DFT results

1. BaTb2PdO5 (space group P4/mbm): r2SCAN meta-GGA volume 14 Å³ per atom; vs lab value: volume = 14.06 Å³/atom (diffraction)
2. BaSr3O4 (space group Pm-3m): r2SCAN meta-GGA Ba 5p electron count per atom (filled states) 5.8, centre of gravity of the occupied Ba 5p states with respect to the top of the valence band -10.40 eV, O 2p electron count per atom (filled states) 5.4, centre of gravity of the occupied O 2p states with respect to the top of the valence band -1.30 eV
3. MnSb4Se7 (space group Cm): r²SCAN+rVV10 Curie–Weiss temperature -75 K
4. delafossite YCuO2 (space group R-3m): r2SCAN meta-GGA electron effective mass m* 0.71 m0
5. KCaBiF6 (space group P-6): HSE06 hybrid DFT computed smallest direct gap 7.05 eV, bandgap calculated with spin–orbit coupling (SOC) 5.70 eV, computed lowest direct energy gap with spin–orbit effects 5.83 eV
6. Y2PdCu3Al4 (space group P-4m2): r2SCAN meta-GGA interband part of Im ε(ω) at a photon energy of 3 eV 8.3, interband part of Im ε(ω) at a photon energy of 5 eV 8.0
7. NbFe4Al (space group F-43m): r2SCAN meta-GGA DOS at E_F 0.49 per eV per atom
8. B2 ScPt (space group Pm-3m): r2SCAN meta-GGA density of states at the Fermi level with spin-orbit coupling 0.51 per eV per atom, atomization energy per atom with SOC 5.86 eV per atom